Relaxed structures from a DFT study of Al on Ge's site in GeO2 (P3121)

They can include metastable forms and reference structures, such as a clean host or a free molecule. Learned potentials proposed many of the starting structures, and made any amorphous part.

A periodic cell (AlGe23O48, charge +3, net moment 2 μB), relaxed in HSE06 with forces of up to 0.31 eV/Å left:
72
Lattice="-4.9875 -8.6387 0 -9.9751 0 0 0 0 -11.3487" pbc="T T T"
Ge -1.173 -2.013 -11.269
O -4.262 -4.394 -10.917
O -9.39 -4.695 -10.829
O -1.901 -0.491 -10.835
O -6.382 -0.237 -10.8
O -8.87 -7.304 -9.996
O -6.037 -2.55 -9.885
O -11.288 -2.998 -9.839
Ge -7.749 -8.509 -9.48
Ge -5.229 -4.109 -9.498
Ge -10.314 -4.373 -9.385
O -9.238 -0.248 -9.402
Al -5.821 -0.739 -9.229
O -6.222 -5.452 -9.048
O -8.591 -1.149 -8.966
O -11.307 -5.696 -8.886
O -3.989 -1.06 -8.831
O -6.75 -8.07 -8.147
O -9.129 -4.019 -8.131
O -4.208 -3.797 -8.13
O -11.43 -8.448 -7.961
Ge -6.071 -6.534 -7.669
Ge -11.086 -6.82 -7.561
Ge -3.655 -2.291 -7.514
O -4.443 -6.812 -7.166
O -9.388 -6.851 -7.106
O -1.993 -2.402 -7.11
Ge -8.675 -3.269 -6.675
O -6.991 -2.901 -6.696
O -6.916 -5.907 -6.263
O -11.918 -6.149 -6.187
O -4.531 -1.664 -6.168
O -9.487 -1.867 -6.096
Ge -13.576 -6.308 -5.728
Ge -8.517 -6.303 -5.747
Ge -1.193 -1.869 -5.654
Ge -6.093 -1.981 -5.488
O -9.119 -4.584 -5.34
O -1.699 -0.301 -5.157
O -4.179 -4.755 -5.136
O -6.776 -0.464 -5.058
O -11.357 -3.057 -4.378
O -13.821 -7.348 -4.349
O -8.708 -7.245 -4.309
O -6.038 -2.962 -4.042
Ge -10.244 -4.273 -3.866
Ge -12.82 -8.637 -3.758
Ge -7.727 -8.6 -3.802
Ge -5.208 -4.45 -3.791
O -11.1 -5.726 -3.526
O -3.649 -1.411 -3.429
O -6.344 -5.632 -3.276
O -8.857 -1.301 -3.235
O -9.245 -3.919 -2.503
O -11.859 -8.176 -2.373
O -6.841 -8.243 -2.35
O -4.109 -4.08 -2.316
Ge -11.137 -6.639 -2.021
Ge -3.516 -2.35 -1.985
Ge -6.292 -6.678 -1.868
Ge -8.726 -2.376 -1.875
O -9.561 -6.915 -1.387
O -4.619 -6.736 -1.363
O -1.962 -2.699 -1.335
O -7.079 -2.643 -1.343
O -12.049 -5.671 -0.87
Ge -3.748 -5.329 -0.906
O -4.486 -1.698 -0.742
O -7.115 -5.978 -0.516
O -9.526 -1.762 -0.466
Ge -6.142 -1.722 -0.255
Ge -8.762 -6.213 -0.015

A periodic cell (AlGe23O48, charge +2, net moment 1 μB), relaxed in HSE06 with forces of up to 0.27 eV/Å left:
72
Lattice="-4.9875 -8.6387 0 -9.9751 0 0 0 0 -11.3487" pbc="T T T"
Ge -1.162 -1.983 -11.269
O -4.34 -4.323 -10.938
O -9.341 -4.694 -10.811
O -1.798 -0.428 -10.84
O -6.699 -0.288 -10.806
O -8.789 -7.288 -9.981
O -11.317 -3.029 -9.879
O -6.128 -2.554 -9.883
Ge -7.71 -8.534 -9.461
Ge -5.231 -4.066 -9.46
Ge -10.337 -4.393 -9.417
Al -6.668 -0.867 -9.166
O -9.413 -0.718 -9.218
O -6.221 -5.409 -9.012
O -11.279 -5.752 -8.923
O -3.769 -1.167 -8.874
O -8.41 -1.411 -8.729
O -6.679 -8.043 -8.157
O -9.261 -4.018 -8.062
O -4.185 -3.787 -8.116
O -11.379 -8.441 -7.903
Ge -10.985 -6.813 -7.556
Ge -6.064 -6.509 -7.637
Ge -3.54 -2.276 -7.548
Ge -8.628 -2.638 -7.299
O -4.414 -6.782 -7.167
O -9.306 -6.83 -7.099
O -6.91 -2.601 -7.021
O -1.908 -2.541 -7.044
O -11.861 -6.155 -6.196
O -6.874 -5.885 -6.22
O -4.416 -1.687 -6.164
O -9.435 -1.758 -6.08
Ge -13.515 -6.322 -5.734
Ge -8.512 -6.198 -5.704
Ge -6.032 -1.938 -5.612
Ge -1.134 -1.943 -5.605
O -9.139 -4.646 -5.19
O -1.687 -0.369 -5.162
O -4.085 -4.774 -5.1
O -6.717 -0.466 -5.046
O -13.786 -7.396 -4.382
O -8.702 -7.28 -4.339
O -11.265 -3.041 -4.272
O -6.117 -3.031 -4.25
Ge -7.733 -8.623 -3.845
Ge -5.212 -4.437 -3.848
Ge -10.197 -4.345 -3.828
Ge -7.802 -0.034 -3.754
O -11.192 -5.71 -3.434
O -3.691 -1.404 -3.412
O -6.33 -5.628 -3.318
O -8.831 -1.329 -3.221
O -6.84 -8.25 -2.389
O -9.265 -3.966 -2.405
O -11.875 -8.19 -2.345
O -4.177 -4.023 -2.308
Ge -11.194 -6.638 -1.96
Ge -3.552 -2.306 -1.952
Ge -6.302 -6.679 -1.915
Ge -8.696 -2.419 -1.868
O -4.633 -6.698 -1.392
O -7.022 -2.637 -1.381
O -9.624 -6.937 -1.32
O -2.006 -2.672 -1.304
Ge -3.801 -5.274 -0.907
O -12.113 -5.667 -0.805
O -4.495 -1.583 -0.711
O -7.129 -5.953 -0.585
O -9.498 -1.805 -0.452
Ge -6.145 -1.7 -0.24
Ge -8.741 -6.227 -0.003

A periodic cell (AlGe23O48, net moment 1 μB), relaxed in HSE06 with forces of up to 0.14 eV/Å left:
72
Lattice="-4.9875 -8.6387 0 -9.9751 0 0 0 0 -11.3487" pbc="T T T"
Ge -6.077 -1.953 -11.321
Ge -11.088 -1.947 -11.337
O -9.214 -4.73 -10.839
O -4.225 -4.683 -10.848
O -1.739 -0.411 -10.831
O -6.701 -0.408 -10.727
O -13.79 -7.317 -10.043
O -8.739 -7.337 -9.984
O -11.224 -3.014 -9.97
O -6.238 -3.015 -9.961
Al -12.873 -8.637 -9.464
Ge -7.713 -8.637 -9.459
Ge -10.191 -4.313 -9.46
Ge -5.204 -4.32 -9.458
O -11.225 -5.618 -8.955
O -6.236 -5.619 -8.946
O -8.8 -1.31 -8.864
O -3.747 -1.301 -8.934
O -11.686 -8.222 -8.193
O -6.731 -8.222 -8.084
O -9.212 -3.95 -8.07
O -4.227 -3.906 -8.077
Ge -11.063 -6.673 -7.592
Ge -6.102 -6.687 -7.58
Ge -8.619 -2.392 -7.553
Ge -3.614 -2.366 -7.56
O -9.441 -6.936 -7.052
O -4.462 -6.929 -7.057
O -6.972 -2.631 -7.03
O -1.979 -2.61 -7.032
O -11.951 -6.094 -6.217
O -6.951 -6.037 -6.203
O -4.477 -1.712 -6.196
O -9.447 -1.782 -6.141
Ge -13.597 -6.279 -5.679
Ge -8.588 -6.271 -5.678
Ge -11.097 -1.968 -5.657
Ge -6.117 -1.959 -5.678
O -9.218 -4.741 -5.158
O -4.216 -4.736 -5.154
O -6.736 -0.413 -5.168
O -1.729 -0.422 -5.151
O -13.73 -7.341 -4.309
O -8.732 -7.34 -4.313
O -11.247 -3.033 -4.286
O -6.231 -3.002 -4.289
Ge -12.701 -8.637 -3.784
Ge -7.706 -8.636 -3.784
Ge -10.199 -4.321 -3.781
Ge -5.211 -4.312 -3.783
O -11.218 -5.632 -3.278
O -6.257 -5.601 -3.279
O -8.736 -1.298 -3.258
O -3.74 -1.298 -3.256
O -11.722 -8.221 -2.403
O -6.717 -8.212 -2.417
O -9.203 -3.899 -2.412
O -4.228 -3.893 -2.408
Ge -11.106 -6.677 -1.889
Ge -6.108 -6.668 -1.907
Ge -8.603 -2.357 -1.886
Ge -3.6 -2.362 -1.887
O -9.464 -6.923 -1.373
O -4.459 -6.857 -1.423
O -1.963 -2.599 -1.363
O -6.959 -2.547 -1.347
O -11.959 -6.006 -0.535
O -6.966 -6.029 -0.532
O -9.448 -1.708 -0.509
O -4.454 -1.697 -0.515
Ge -8.603 -6.271 -0.008
Ge -3.632 -6.243 -0.011

A periodic cell (AlGe23O48, charge -1), relaxed in HSE06 with forces of up to 0.12 eV/Å left:
72
Lattice="-4.9875 -8.6387 0 -9.9751 0 0 0 0 -11.3487" pbc="T T T"
Ge -13.602 -6.291 -11.309
Ge -8.612 -6.265 -11.347
Ge -11.095 -1.964 -11.337
Ge -6.14 -1.891 -11.335
O -4.242 -4.716 -10.859
O -9.227 -4.733 -10.818
O -6.771 -0.403 -10.835
O -1.747 -0.424 -10.833
O -13.751 -7.32 -9.971
O -8.731 -7.332 -9.978
O -11.241 -3.034 -9.974
O -6.251 -3.011 -9.991
Al -12.746 -8.637 -9.457
Ge -7.713 -8.637 -9.458
Ge -5.225 -4.304 -9.487
Ge -10.212 -4.33 -9.43
O -11.235 -5.625 -8.923
O -6.251 -5.603 -8.942
O -8.762 -1.315 -8.94
O -3.74 -1.306 -8.938
O -11.749 -8.234 -8.087
O -6.735 -8.211 -8.083
O -9.23 -3.92 -8.058
O -4.24 -3.903 -8.098
Ge -11.123 -6.746 -7.581
Ge -6.105 -6.673 -7.579
Ge -3.623 -2.372 -7.568
Ge -8.614 -2.347 -7.605
O -9.464 -6.924 -7.052
O -4.478 -6.914 -7.037
O -6.984 -2.636 -7.035
O -1.986 -2.604 -7.039
O -11.942 -6.04 -6.192
O -6.967 -6.042 -6.199
O -9.449 -1.75 -6.176
O -4.482 -1.729 -6.195
Ge -13.579 -6.269 -5.68
Ge -8.612 -6.275 -5.692
Ge -11.087 -1.965 -5.674
Ge -6.132 -1.956 -5.694
O -4.228 -4.733 -5.157
O -1.736 -0.428 -5.15
O -9.213 -4.741 -5.142
O -6.726 -0.417 -5.15
O -13.729 -7.335 -4.306
O -8.734 -7.338 -4.312
O -11.236 -3.028 -4.299
O -6.245 -3.01 -4.306
Ge -10.209 -4.328 -3.779
Ge -5.221 -4.311 -3.789
Ge -7.719 0 -3.784
Ge -2.726 0 -3.783
O -11.23 -5.631 -3.262
O -6.245 -5.613 -3.268
O -8.739 -1.305 -3.262
O -3.745 -1.3 -3.255
O -11.714 -8.222 -2.418
O -6.725 -8.211 -2.416
O -9.219 -3.905 -2.41
O -4.228 -3.896 -2.424
Ge -11.12 -6.684 -1.873
Ge -6.1 -6.675 -1.892
Ge -8.592 -2.37 -1.887
Ge -3.627 -2.363 -1.874
O -9.47 -6.912 -1.37
O -4.463 -6.892 -1.387
O -6.956 -2.603 -1.374
O -1.983 -2.596 -1.366
O -11.973 -6.004 -0.53
O -6.975 -6.035 -0.528
O -9.468 -1.727 -0.53
O -4.48 -1.713 -0.514

A periodic cell (AlGe23O48, net moment 1 μB), relaxed in HSE06 with forces of up to 0.18 eV/Å left:
72
Lattice="-4.9875 -8.6387 0 -9.9751 0 0 0 0 -11.3487" pbc="T T T"
Ge -6.078 -2.031 -11.347
Ge -11.094 -1.946 -11.319
O -9.213 -4.722 -10.823
O -4.242 -4.71 -10.84
O -1.748 -0.409 -10.824
O -6.729 -0.456 -10.718
O -13.777 -7.362 -10.074
O -8.754 -7.341 -9.991
O -11.235 -3.025 -9.965
O -6.237 -3.034 -9.956
Ge -7.724 -8.632 -9.452
Al -12.879 -8.623 -9.363
Ge -10.207 -4.327 -9.441
Ge -5.202 -4.344 -9.438
O -11.237 -5.629 -8.95
O -6.243 -5.631 -8.929
O -8.801 -1.343 -8.888
O -3.752 -1.31 -8.945
O -11.685 -8.234 -8.184
O -6.742 -8.225 -8.075
O -9.23 -3.955 -8.052
O -4.223 -3.91 -8.071
Ge -11.08 -6.728 -7.606
Ge -6.112 -6.695 -7.555
Ge -8.632 -2.395 -7.554
Ge -3.617 -2.363 -7.561
O -9.438 -6.933 -7.066
O -4.463 -6.926 -7.06
O -6.983 -2.632 -7.031
O -1.981 -2.596 -7.036
O -11.936 -6.09 -6.219
O -6.96 -6.045 -6.183
O -4.484 -1.715 -6.199
O -9.455 -1.763 -6.146
Ge -13.574 -6.281 -5.686
Ge -8.611 -6.269 -5.688
Ge -6.126 -1.957 -5.682
Ge -1.128 -1.954 -5.659
O -9.221 -4.731 -5.158
O -4.206 -4.739 -5.159
O -1.743 -0.41 -5.153
O -6.731 -0.417 -5.149
O -13.729 -7.34 -4.312
O -8.751 -7.327 -4.309
O -11.25 -3.018 -4.285
O -6.228 -3.008 -4.297
Ge -7.72 -8.62 -3.788
Ge -10.214 -4.32 -3.792
Ge -5.206 -4.316 -3.796
Ge -7.721 0.001 -3.779
O -11.237 -5.628 -3.284
O -6.255 -5.598 -3.28
O -8.751 -1.3 -3.264
O -3.75 -1.285 -3.257
O -11.744 -8.215 -2.386
O -6.735 -8.203 -2.415
O -9.233 -3.904 -2.406
O -4.237 -3.886 -2.409
Ge -11.112 -6.669 -1.895
Ge -6.116 -6.662 -1.909
Ge -8.641 -2.359 -1.893
Ge -3.596 -2.358 -1.9
O -9.472 -6.91 -1.374
O -4.466 -6.858 -1.429
O -1.966 -2.584 -1.358
O -6.988 -2.547 -1.367
O -11.959 -6.014 -0.528
O -6.972 -6.022 -0.53
O -9.456 -1.703 -0.505
O -4.47 -1.707 -0.523
Ge -8.61 -6.261 -0.005
Ge -3.632 -6.26 -0.017

A periodic cell (AlGe23O48, charge +1), relaxed in HSE06:
72
Lattice="-4.9875 -8.6387 0 -9.9751 0 0 0 0 -11.3487" pbc="T T T"
O -9.242 -4.757 -10.845
O -4.219 -4.712 -10.824
O -6.733 -0.458 -10.791
O -1.72 -0.419 -10.826
O -13.767 -7.368 -10.086
O -8.766 -7.369 -10.007
O -11.238 -3.022 -9.974
O -6.26 -3.036 -9.995
Ge -10.224 -4.337 -9.477
Ge -5.228 -4.328 -9.454
Al -7.793 -0.02 -9.474
Ge -2.741 -0.015 -9.47
O -6.263 -5.628 -8.956
O -11.276 -5.614 -8.934
O -8.775 -1.309 -8.85
O -3.761 -1.317 -8.947
O -11.746 -8.199 -8.141
O -6.743 -8.23 -8.095
O -9.218 -3.956 -8.102
O -4.25 -3.913 -8.078
Ge -11.105 -6.678 -7.564
Ge -6.135 -6.686 -7.579
Ge -3.628 -2.376 -7.567
Ge -8.618 -2.429 -7.533
O -9.461 -6.912 -7.074
O -4.484 -6.915 -7.073
O -6.973 -2.644 -7.027
O -1.99 -2.615 -7.042
O -11.974 -6.072 -6.187
O -6.976 -6.04 -6.201
O -9.471 -1.757 -6.169
O -4.487 -1.705 -6.207
Ge -8.617 -6.271 -5.683
Ge -3.654 -6.269 -5.681
Ge -6.118 -1.955 -5.675
Ge -1.155 -1.952 -5.668
O -9.253 -4.733 -5.186
O -4.253 -4.726 -5.165
O -6.765 -0.415 -5.183
O -1.756 -0.405 -5.171
O -13.762 -7.34 -4.315
O -8.767 -7.335 -4.317
O -11.245 -3.005 -4.286
O -6.243 -2.989 -4.28
Ge -12.726 -8.634 -3.795
Ge -7.732 -8.629 -3.796
Ge -10.213 -4.313 -3.793
Ge -5.223 -4.303 -3.778
O -11.246 -5.61 -3.277
O -6.264 -5.595 -3.268
O -8.762 -1.289 -3.255
O -3.756 -1.299 -3.272
O -11.72 -8.219 -2.432
O -6.736 -8.214 -2.428
O -9.203 -3.909 -2.43
O -4.223 -3.901 -2.41
Ge -11.091 -6.682 -1.915
Ge -6.131 -6.676 -1.911
Ge -8.608 -2.369 -1.9
Ge -3.596 -2.362 -1.907
O -9.451 -6.923 -1.403
O -4.469 -6.885 -1.422
O -6.953 -2.573 -1.396
O -1.956 -2.595 -1.386
O -11.943 -6.037 -0.535
O -6.963 -6.047 -0.516
O -9.438 -1.748 -0.496
O -4.443 -1.727 -0.515
Ge -8.609 -6.288 -0.018
Ge -3.619 -6.236 -0.042
Ge -11.091 -1.962 0.001
Ge -6.081 -1.975 -0.015

A periodic cell (AlGe23O48, charge +1, net moment 2 μB), relaxed in HSE06 with forces of up to 0.14 eV/Å left:
72
Lattice="-4.9875 -8.6387 0 -9.9751 0 0 0 0 -11.3487" pbc="T T T"
O -9.276 -4.762 -10.874
O -6.792 -0.498 -10.878
O -1.729 -0.406 -10.832
O -4.165 -4.711 -10.748
O -13.741 -7.399 -10.135
O -8.76 -7.346 -9.979
O -11.227 -2.991 -9.975
O -6.283 -3.045 -10.014
Ge -10.249 -4.338 -9.502
Al -7.572 -0.003 -9.469
Ge -2.74 -0.005 -9.466
Ge -5.259 -4.312 -9.43
O -6.245 -5.652 -8.953
O -3.766 -1.308 -8.956
O -11.276 -5.602 -8.919
O -8.748 -1.241 -8.787
O -9.153 -3.936 -8.186
O -6.723 -8.239 -8.098
O -11.789 -8.147 -8.057
O -4.285 -3.889 -8.058
Ge -6.125 -6.7 -7.56
Ge -3.631 -2.357 -7.576
Ge -11.116 -6.655 -7.527
Ge -8.596 -2.505 -7.435
O -9.463 -6.881 -7.055
O -4.465 -6.901 -7.083
O -1.986 -2.6 -7.07
O -6.944 -2.644 -7.003
O -6.964 -6.05 -6.184
O -11.966 -5.988 -6.165
O -9.494 -1.726 -6.194
O -4.462 -1.688 -6.196
Ge -8.609 -6.262 -5.671
Ge -3.636 -6.263 -5.681
Ge -1.18 -1.952 -5.674
Ge -6.081 -1.94 -5.637
O -9.21 -4.7 -5.185
O -4.277 -4.737 -5.161
O -6.757 -0.417 -5.166
O -1.76 -0.404 -5.165
O -13.758 -7.339 -4.319
O -8.768 -7.33 -4.304
O -11.272 -3.028 -4.319
O -6.233 -2.996 -4.267
Ge -10.22 -4.313 -3.809
Ge -5.234 -4.326 -3.771
Ge -7.747 -0.002 -3.793
Ge -2.76 0 -3.793
O -11.218 -5.643 -3.312
O -6.284 -5.61 -3.257
O -8.765 -1.305 -3.264
O -3.772 -1.317 -3.284
O -11.743 -8.226 -2.421
O -6.75 -8.236 -2.421
O -9.256 -3.906 -2.422
O -4.217 -3.942 -2.399
Ge -11.067 -6.704 -1.946
Ge -6.167 -6.691 -1.906
Ge -8.616 -2.381 -1.901
Ge -3.612 -2.381 -1.915
O -9.448 -6.962 -1.388
O -4.506 -6.922 -1.387
O -6.971 -2.661 -1.418
O -1.969 -2.598 -1.397
O -11.931 -6.004 -0.578
O -6.972 -6.051 -0.507
O -4.469 -1.759 -0.533
O -9.446 -1.746 -0.497
Ge -3.607 -6.144 -0.147
Ge -6.119 -1.993 -0.058
Ge -8.619 -6.294 -0.006
Ge -1.132 -1.945 -0.021

A periodic cell (AlGe23O48, charge +3, net moment 2 μB), relaxed in DD-RSH-CAM with forces of up to 0.16 eV/Å left:
72
Lattice="-4.9875 -8.6387 0 -9.9751 0 0 0 0 -11.3487" pbc="T T T"
Ge -11.165 -2.064 -11.253
O -4.283 -4.407 -10.938
O -9.367 -4.754 -10.768
O -1.911 -0.576 -10.785
O -6.35 -0.267 -10.794
O -8.843 -7.353 -10.046
O -11.241 -3.053 -9.852
O -5.977 -2.533 -9.896
Ge -7.738 -8.519 -9.484
Ge -5.191 -4.084 -9.519
Ge -10.284 -4.397 -9.357
O -9.214 -0.312 -9.412
Al -5.769 -0.713 -9.242
O -6.178 -5.387 -9.023
O -8.578 -1.154 -8.919
O -11.26 -5.703 -8.85
O -3.969 -1.031 -8.808
O -6.762 -7.994 -8.196
O -4.177 -3.734 -8.185
O -9.162 -4.021 -8.088
O -11.39 -8.436 -7.993
Ge -6.097 -6.49 -7.687
Ge -11.091 -6.83 -7.553
Ge -3.662 -2.259 -7.517
O -4.508 -6.77 -7.141
O -2.029 -2.338 -7.085
O -9.433 -6.844 -7.048
Ge -8.688 -3.309 -6.64
O -7.029 -2.931 -6.623
O -6.973 -5.902 -6.311
O -11.973 -6.211 -6.217
O -4.584 -1.697 -6.204
O -9.513 -1.932 -6.08
Ge -13.603 -6.332 -5.734
Ge -8.529 -6.303 -5.737
Ge -1.196 -1.885 -5.65
Ge -6.106 -2.001 -5.481
O -9.113 -4.598 -5.327
O -4.175 -4.812 -5.096
O -1.683 -0.343 -5.123
O -6.798 -0.519 -5.035
O -13.811 -7.391 -4.395
O -11.333 -3.083 -4.408
O -8.642 -7.254 -4.327
O -5.959 -2.952 -4.049
Ge -10.223 -4.264 -3.877
Ge -12.815 -8.634 -3.765
Ge -7.692 -8.596 -3.799
Ge -5.184 -4.439 -3.782
O -11.026 -5.717 -3.533
O -3.586 -1.392 -3.4
O -6.32 -5.588 -3.258
O -8.823 -1.267 -3.187
O -9.245 -3.86 -2.543
O -6.831 -8.187 -2.375
O -11.868 -8.11 -2.425
O -4.105 -4.06 -2.326
Ge -11.148 -6.608 -2.047
Ge -3.528 -2.343 -1.989
Ge -6.299 -6.643 -1.88
Ge -8.733 -2.357 -1.868
O -9.615 -6.874 -1.363
O -4.65 -6.659 -1.384
O -2.024 -2.705 -1.286
O -7.125 -2.608 -1.296
O -12.086 -5.644 -0.955
Ge -3.759 -5.285 -0.94
O -4.531 -1.734 -0.786
O -7.158 -6.01 -0.549
O -9.584 -1.807 -0.493
Ge -6.141 -1.746 -0.233
Ge -8.773 -6.237 -0.017

A periodic cell (AlGe23O48, charge +2, net moment 1 μB), relaxed in DD-RSH-CAM with forces of up to 0.17 eV/Å left:
72
Lattice="-4.9875 -8.6387 0 -9.9751 0 0 0 0 -11.3487" pbc="T T T"
Ge -1.185 -2.023 -11.264
O -4.387 -4.328 -10.955
O -9.338 -4.744 -10.768
O -1.803 -0.495 -10.807
O -6.716 -0.321 -10.805
O -8.751 -7.322 -10.026
O -11.277 -3.066 -9.897
O -6.09 -2.529 -9.881
Ge -7.685 -8.529 -9.468
Ge -5.209 -4.03 -9.471
Ge -10.309 -4.397 -9.398
O -9.356 -0.781 -9.223
Al -6.662 -0.848 -9.178
O -6.185 -5.337 -8.974
O -11.224 -5.735 -8.873
O -3.72 -1.121 -8.826
O -8.355 -1.416 -8.697
O -6.649 -7.969 -8.227
O -4.167 -3.718 -8.162
O -9.256 -3.967 -8.076
O -11.351 -8.422 -7.942
Ge -6.07 -6.466 -7.65
Ge -10.985 -6.817 -7.544
Ge -3.538 -2.246 -7.541
Ge -8.602 -2.625 -7.304
O -9.339 -6.816 -7.058
O -4.455 -6.728 -7.141
O -6.922 -2.614 -6.965
O -1.936 -2.51 -7.019
O -6.911 -5.904 -6.255
O -11.902 -6.216 -6.216
O -4.444 -1.707 -6.182
O -9.45 -1.798 -6.109
Ge -13.531 -6.345 -5.73
Ge -8.51 -6.214 -5.697
Ge -11.094 -1.968 -5.611
Ge -6.029 -1.953 -5.601
O -9.125 -4.696 -5.155
O -1.668 -0.426 -5.133
O -4.074 -4.833 -5.046
O -6.729 -0.52 -5.018
O -13.77 -7.447 -4.427
O -8.641 -7.314 -4.374
O -11.214 -3.07 -4.308
O -6.037 -3.031 -4.254
Ge -7.698 -8.636 -3.849
Ge -10.174 -4.354 -3.83
Ge -5.191 -4.439 -3.834
Ge -7.796 -0.04 -3.758
O -11.148 -5.698 -3.419
O -3.635 -1.393 -3.385
O -6.316 -5.598 -3.311
O -8.787 -1.319 -3.187
O -6.832 -8.204 -2.422
O -11.904 -8.134 -2.379
O -9.271 -3.926 -2.43
O -4.188 -3.996 -2.309
Ge -11.234 -6.612 -1.966
Ge -6.321 -6.652 -1.935
Ge -8.709 -2.412 -1.863
Ge -3.574 -2.295 -1.95
O -4.684 -6.631 -1.399
O -9.707 -6.906 -1.277
O -2.073 -2.675 -1.259
O -7.074 -2.626 -1.327
O -12.178 -5.652 -0.865
Ge -3.839 -5.238 -0.931
O -4.553 -1.615 -0.746
O -7.196 -5.983 -0.638
O -9.558 -1.845 -0.485
Ge -6.163 -1.723 -0.219
Ge -8.768 -6.245 -0.008

A periodic cell (AlGe23O48, net moment 1 μB), relaxed in DD-RSH-CAM with forces of up to 0.33 eV/Å left:
72
Lattice="-4.9875 -8.6387 0 -9.9751 0 0 0 0 -11.3487" pbc="T T T"
Ge -6.108 -1.921 -11.328
O -9.209 -4.782 -10.815
O -4.218 -4.727 -10.83
O -1.741 -0.461 -10.805
O -6.7 -0.451 -10.749
O -8.698 -7.357 -10.003
O -13.737 -7.317 -10.04
O -11.177 -3.027 -10.012
O -6.207 -3.034 -10.014
Al -7.856 -0.036 -9.585
Ge -10.158 -4.29 -9.479
Ge -5.193 -4.301 -9.484
Ge -2.707 -0.001 -9.463
O -11.17 -5.574 -8.918
O -6.189 -5.585 -8.925
O -3.709 -1.267 -8.892
O -8.736 -1.242 -8.806
O -11.693 -8.125 -8.198
O -6.729 -8.168 -8.123
O -9.216 -3.883 -8.107
O -4.226 -3.857 -8.127
Ge -6.103 -6.665 -7.599
Ge -8.623 -2.362 -7.551
Ge -3.627 -2.355 -7.563
Ge -11.056 -6.539 -7.53
O -9.488 -6.897 -6.996
O -4.504 -6.909 -7.022
O -7.013 -2.605 -6.999
O -2.027 -2.597 -6.997
O -12.023 -6.104 -6.211
O -6.983 -6.062 -6.244
O -9.491 -1.816 -6.167
O -4.525 -1.738 -6.232
Ge -8.57 -6.287 -5.654
Ge -3.67 -6.296 -5.657
Ge -11.108 -1.997 -5.654
Ge -6.127 -1.979 -5.672
O -9.221 -4.797 -5.123
O -4.241 -4.781 -5.117
O -6.75 -0.465 -5.149
O -1.727 -0.483 -5.114
O -13.702 -7.376 -4.332
O -8.677 -7.377 -4.339
O -11.209 -3.074 -4.318
O -6.201 -3.031 -4.318
Ge -10.179 -4.327 -3.768
Ge -5.208 -4.314 -3.769
Ge -7.699 -0.009 -3.785
Ge -2.696 -0.018 -3.773
O -11.168 -5.617 -3.236
O -6.223 -5.59 -3.243
O -8.692 -1.286 -3.226
O -3.699 -1.29 -3.225
O -11.71 -8.18 -2.455
O -6.71 -8.175 -2.444
O -9.194 -3.858 -2.442
O -4.225 -3.861 -2.442
Ge -11.115 -6.677 -1.883
Ge -6.114 -6.663 -1.901
Ge -8.588 -2.353 -1.882
Ge -3.625 -2.358 -1.877
O -4.499 -6.846 -1.382
O -9.504 -6.909 -1.338
O -6.987 -2.559 -1.327
O -2.01 -2.583 -1.344
O -7.007 -6.072 -0.557
O -12 -6.035 -0.566
O -9.49 -1.74 -0.547
O -4.493 -1.734 -0.542
Ge -8.612 -6.298 -0.007
Ge -3.638 -6.26 -0.004
Ge -11.103 -1.961 -0.012

A periodic cell (AlGe23O48, charge -1), relaxed in DD-RSH-CAM with forces of up to 0.14 eV/Å left:
72
Lattice="-4.9875 -8.6387 0 -9.9751 0 0 0 0 -11.3487" pbc="T T T"
Ge -13.611 -6.307 -11.314
Ge -8.623 -6.283 -11.347
Ge -11.105 -1.981 -11.338
Ge -6.151 -1.914 -11.335
O -9.223 -4.783 -10.786
O -4.241 -4.766 -10.824
O -6.766 -0.451 -10.808
O -1.745 -0.474 -10.799
O -8.688 -7.36 -10.012
O -13.712 -7.346 -10.004
O -11.197 -3.059 -10.007
O -6.21 -3.04 -10.026
Al -12.723 -8.637 -9.457
Ge -7.693 -8.637 -9.458
Ge -5.205 -4.305 -9.484
Ge -10.193 -4.33 -9.432
O -11.195 -5.595 -8.888
O -6.207 -5.578 -8.909
O -8.724 -1.288 -8.906
O -3.698 -1.278 -8.903
O -11.744 -8.186 -8.114
O -6.733 -8.162 -8.117
O -9.228 -3.869 -8.093
O -4.236 -3.854 -8.131
Ge -11.134 -6.724 -7.581
Ge -6.116 -6.656 -7.578
Ge -3.634 -2.354 -7.568
Ge -8.623 -2.33 -7.599
O -9.511 -6.901 -7.018
O -4.525 -6.89 -7.001
O -7.029 -2.616 -6.999
O -2.032 -2.583 -7.005
O -11.987 -6.061 -6.222
O -7.012 -6.063 -6.233
O -9.496 -1.772 -6.208
O -4.526 -1.752 -6.229
Ge -13.59 -6.288 -5.679
Ge -8.622 -6.293 -5.691
Ge -11.1 -1.983 -5.673
Ge -6.141 -1.976 -5.691
O -9.209 -4.793 -5.11
O -4.225 -4.784 -5.121
O -6.722 -0.469 -5.116
O -1.733 -0.479 -5.115
O -13.685 -7.363 -4.338
O -8.691 -7.367 -4.347
O -11.195 -3.056 -4.332
O -6.201 -3.039 -4.337
Ge -10.187 -4.327 -3.78
Ge -5.199 -4.312 -3.787
Ge -7.696 0 -3.784
Ge -2.706 0 -3.783
O -11.188 -5.601 -3.23
O -6.204 -5.585 -3.235
O -8.696 -1.277 -3.23
O -3.704 -1.271 -3.221
O -11.709 -8.17 -2.451
O -6.721 -8.16 -2.45
O -4.223 -3.845 -2.456
O -9.214 -3.855 -2.445
Ge -11.128 -6.664 -1.875
Ge -6.112 -6.656 -1.893
Ge -8.603 -2.351 -1.888
Ge -3.637 -2.344 -1.875
O -4.509 -6.87 -1.355
O -9.514 -6.888 -1.337
O -7.001 -2.582 -1.345
O -2.028 -2.575 -1.332
O -7.02 -6.056 -0.562
O -12.018 -6.025 -0.567
O -9.514 -1.75 -0.566
O -4.527 -1.736 -0.549
